DFT results

According to r²SCAN, GeSi4 (space group I-4m2) has a volume of 21 Å3/atom.
At the HSE06+D3 level, β-GaSe (space group P63/mmc) (+0.75% uniaxial strain along [1-100]) shows a calculated energy band gap of 1.9 eV. Experiment gives unstrained GaSe (P63/mmc) a band gap of 2.0 eV.
According to OFR2, ZnPdRhAg (space group F4̄3m, cubic) has an E_form of -0.1 eV/atom.
According to DFT-LDA, PdKCsO₂ (space group C2/m, monoclinic) (remark: doubtful: it includes the strain energy of another functional's geometry) has an E_form of -1.2 eV/atom.